Simulation summary

According to PBE0, chalcopyrite CuInS2 (I-42d) has a formation energy of -0.65 eV/atom. In the lab, it shows a formation enthalpy of -0.5744 eV/atom. According to rVV10, hexagonal ReB2 (P63/mmc) has a formation energy of -0.38 eV/atom. According to r2SCAN0, spinel V2FeO4 has a bulk modulus of 193 GPa. At the DFT-LDA level, Rb2Zn3(SeO3)4 (P21/c) shows a volume of 16.1 Å³/atom. Measurements on it find a volume of 17.32 Å³/atom (293 K, diffraction).